Computed values

Formula & Symmetry & Case & expt. & Functional & Result \\
\hline
Hf3TiC2S2 & P3m1 & N substituting for C (next to 3 Hf and 3 Ti), 1 in 8 & - & r²SCAN & length of lattice vector a 3.343 angstrom; unit-cell parameter c 11.78 angstrom; ⟨d$_{NN}$⟩ (dopant site, 6-fold coordination) 2.238 angstrom; change in average atomic volume -0.404 % \\
trigonal HfTi$_{3}$Bi$_{2}$P$_{2}$ & P3m1, trigonal & - & - & r²SCAN & length of lattice vector a 3.717 angstrom; unit-cell parameter c 12.98 angstrom; density 8.573 g/cm3; average nearest-neighbor distance 2.582 angstrom; separation of the closest pair of atoms 2.456 angstrom \\
tetragonal Nb$_{3}$B$_{2}$ & P4/mbm, tetragonal & substitutional Se on the B site, 1-in-12 replacement & - & r²SCAN & length of lattice vector a 6.259 angstrom; unit-cell parameter c 3.330 angstrom; mean distance between the dopant and the closest atom 2.222 angstrom; change in average atomic volume 2.752 % \\
tetragonal Ca$_{2}$YAg & P4mm, tetragonal & - & - & r²SCAN & length of lattice vector a 3.689 angstrom; unit-cell parameter c 9.516 angstrom; density 3.550 g/cm3; average nearest-neighbor distance 3.267 angstrom; separation of the closest pair of atoms 3.068 angstrom \\
La2AsSe & Pmmn & - & - & r²SCAN & length of lattice vector a 4.350 angstrom; cell length b 6.149 angstrom; unit-cell parameter c 8.716 angstrom \\
monoclinic Ag$_{5}$Te$_{2}$Se & C2/c, monoclinic & - & - & r²SCAN & length of lattice vector a 4.639 angstrom; cell length b 13.68 angstrom; unit-cell parameter c 13.21 angstrom; density 6.921 g/cm3; average nearest-neighbor distance 2.659 angstrom; conventional-cell β 90.84 ° \\
tetragonal La$_{2}$NbO$_{5}$ & I4/m, tetragonal & - & - & PBEsol & length of lattice vector a 8.919 angstrom; unit-cell parameter c 6.119 angstrom \\
orthorhombic ZrMnP & Pnma, orthorhombic & - & a = 6.417, b = 3.652, c = 7.506 Å (orthorhombic TiNiSi-type, single crystal, 293 K, Pnma setting, single-crystal X-ray diffraction, on the paper's own axes) & PBEsol & length of lattice vector a 6.368 angstrom; cell length b 3.601 angstrom; unit-cell parameter c 7.398 angstrom \\
monoclinic Cu$_{2}$B$_{2}$SSe$_{3}$ & C2, monoclinic & substitutional Ag on the Cu site, 1-in-8 replacement & - & r²SCAN & length of lattice vector a 10.73 angstrom; cell length b 5.326 angstrom; unit-cell parameter c 5.217 angstrom; ⟨d$_{NN}$⟩ (dopant site, 4-fold coordination) 2.492 angstrom; change in average atomic volume 1.836 % \\
inverse spinel NiFe2O4 & Imma & - & - & r²SCAN & length of lattice vector a 5.930 angstrom; cell length b 5.958 angstrom; unit-cell parameter c 8.350 angstrom \\
orthorhombic Nb$_{2}$MoVS$_{8}$ & Pmm2, orthorhombic & substitutional As on the S site (next to 1 Mo and 2 Nb), 12.5% As substitution & - & rVV10 & length of lattice vector a 3.239 angstrom; cell length b 12.50 angstrom; unit-cell parameter c 5.755 angstrom; ⟨d$_{NN}$⟩ (dopant site, 3-fold coordination) 2.732 angstrom; change in average atomic volume 0.832 % \\
NiCuAl4 & P-3m1 & - & - & r²SCAN & length of lattice vector a 2.801 angstrom; unit-cell parameter c 12.23 angstrom; density 4.600 g/cm3; average nearest-neighbor distance 2.503 angstrom; separation of the closest pair of atoms 2.446 angstrom \\
tetragonal CrPtPd$_{6}$ & P4/mmm, tetragonal & substitutional Au on the Pt site, 1-in-4 replacement & - & r²SCAN & length of lattice vector a 5.517 angstrom; unit-cell parameter c 3.928 angstrom; ⟨d$_{NN}$⟩ (dopant site, 12-fold coordination) 2.797 angstrom; change in average atomic volume 0.456 % \\
orthorhombic HfNb$_{6}$MoN$_{8}$ & Pmm2, orthorhombic & substitutional Ta on the Nb site (site 3 of 6), 1-in-12 replacement & - & r²SCAN & length of lattice vector a 2.972 angstrom; cell length b 5.584 angstrom; unit-cell parameter c 10.30 angstrom; ⟨d$_{NN}$⟩ (dopant site, 6-fold coordination) 2.186 angstrom; change in average atomic volume -0.032 % \\
HfNbMn2 & Fm-3m & - & - & PBEsol & length of lattice vector a 6.139 angstrom; density 10.94 g/cm3; average nearest-neighbor distance 2.658 angstrom; separation of the closest pair of atoms 2.658 angstrom \\
Zn3Se2Te & I-4m2 & - & - & r²SCAN & length of lattice vector a 4.121 angstrom; unit-cell parameter c 17.38 angstrom \\
tetragonal AuZn$_{4}$Ga & P4/mmm, tetragonal & substitutional Si on the Ga site, 1-in-4 replacement & - & r²SCAN & length of lattice vector a 3.450 angstrom; unit-cell parameter c 7.780 angstrom; ⟨d$_{NN}$⟩ (dopant site, 10-fold coordination) 2.708 angstrom; change in average atomic volume -0.173 % \\
SrGa2Te4 & Cccm & - & a = 6.74, b = 11.621, c = 11.634 Å (diffraction, on the paper's own axes) & r²SCAN & length of lattice vector a 6.774 angstrom; cell length b 11.79 angstrom; unit-cell parameter c 11.85 angstrom; density 5.173 g/cm3; average nearest-neighbor distance 2.756 angstrom; average distance from Sr to its 8 nearest neighbors 3.507 angstrom \\
tetragonal Ir$_{3}$Ga$_{2}$Al & P4/mmm, tetragonal & substitutional In on the Ga site, 1-in-8 replacement & - & r²SCAN & length of lattice vector a 2.977 angstrom; unit-cell parameter c 9.457 angstrom; ⟨d$_{NN}$⟩ (dopant site, 8-fold coordination) 2.722 angstrom; change in average atomic volume 1.953 % \\
cubic MgTl$_{2}$ZnF$_{6}$ & Fm-3m, cubic & substitutional Au on the Zn site, 1-in-4 replacement & - & r²SCAN & length of lattice vector a 8.286 angstrom; ⟨d$_{NN}$⟩ (dopant site, 6-fold coordination) 2.230 angstrom; change in average atomic volume 3.177 % \\
orthorhombic La$_{4}$Pt$_{3}$Zn & Pmm2, orthorhombic & substitutional Hg on the Zn site, 1-in-4 replacement & - & r²SCAN & length of lattice vector a 4.014 angstrom; cell length b 4.631 angstrom; unit-cell parameter c 11.20 angstrom; ⟨d$_{NN}$⟩ (dopant site, 9-fold coordination) 3.174 angstrom; change in average atomic volume 0.666 % \\
orthorhombic RuB$_{2}$ & - & - & a = 2.866 Å (powder XRD, on the paper's own axes) & r²SCAN & length of lattice vector a 2.871 angstrom; cell length b 4.646 angstrom; unit-cell parameter c 4.039 angstrom \\
Nb6RuAu & Pm-3 & Li substituting for Au, 1 in 4 & - & r²SCAN & length of lattice vector a 5.169 angstrom; ⟨d$_{NN}$⟩ (dopant site, 12-fold coordination) 2.879 angstrom; change in average atomic volume -0.540 % \\
hexagonal Hf$_{3}$Rh$_{2}$Al$_{3}$ & P-62m, hexagonal & substitutional In on the Al site, 1-in-9 replacement & - & r²SCAN & length of lattice vector a 7.165 angstrom; unit-cell parameter c 3.263 angstrom; ⟨d$_{NN}$⟩ (dopant site, 12-fold coordination) 3.057 angstrom; change in average atomic volume 1.010 % \\
monoclinic Hf$_{5}$S$_{4}$Se$_{4}$Te$_{2}$ & Cm, monoclinic & substitutional Bi on the Se site (site 3 of 4), 1-in-8 replacement & - & r2SCAN+D3(BJ) & length of lattice vector a 32.58 angstrom; cell length b 3.743 angstrom; unit-cell parameter c 6.350 angstrom; ⟨d$_{NN}$⟩ (dopant site, 3-fold coordination) 2.969 angstrom; change in average atomic volume 0.297 % \\
monoclinic Cd$_{3}$S$_{2}$Te & Cm, monoclinic & substitutional In on the Cd site (next to 3 S and 1 Te), 1-in-15 replacement & - & r²SCAN & length of lattice vector a 7.478 angstrom; cell length b 12.97 angstrom; unit-cell parameter c 4.357 angstrom; ⟨d$_{NN}$⟩ (dopant site, 4-fold coordination) 2.705 angstrom; change in average atomic volume 1.088 % \\
tetragonal Fe$_{6}$Co$_{2}$N & I4/mmm, tetragonal & - & - & r²SCAN & length of lattice vector a 5.733 angstrom; unit-cell parameter c 6.116 angstrom; density 7.716 g/cm3; average nearest-neighbor distance 2.046 angstrom; separation of the closest pair of atoms 1.820 angstrom \\
monoclinic Y$_{3}$Ag$_{3}$Al$_{8}$ & C2/m, monoclinic & substitutional Si on the Al site (5-fold site), 1-in-16 replacement & - & r²SCAN & length of lattice vector a 13.36 angstrom; cell length b 9.778 angstrom; unit-cell parameter c 4.352 angstrom; ⟨d$_{NN}$⟩ (dopant site, 5-fold coordination) 2.618 angstrom; change in average atomic volume -0.677 % \\
tetragonal Rb$_{2}$TaSCl$_{5}$ & I4mm, tetragonal & substitutional N on the S site, 1-in-4 replacement & - & r²SCAN & length of lattice vector a 7.043 angstrom; unit-cell parameter c 10.30 angstrom; mean distance between the dopant and the closest atom 1.766 angstrom; change in average atomic volume -1.183 % \\
K2NiF6 & Fm-3m & - & a = 8.11 Å (cubic) & HSE06 & length of lattice vector a 8.206 angstrom \\
tetragonal WRuCu$_{2}$ & P4/mmm, tetragonal & - & - & r²SCAN & length of lattice vector a 3.621 angstrom; unit-cell parameter c 4.025 angstrom; density 12.97 g/cm3; average nearest-neighbor distance 2.560 angstrom; average distance from Cu to its 12 nearest neighbors 2.658 angstrom \\
rhombohedral FeCo$_{3}$ & R-3m, rhombohedral & - & - & PBEsol & length of lattice vector a 2.465 angstrom; unit-cell parameter c 24.15 angstrom \\